Calculated properties

In experiments on KCoF3 (Pm-3m), the electronic permittivity is 2.18 (infrared reflectivity fit). According to PBE+U, perovskite potassium cobalt fluoride has an optical dielectric constant of 2.45.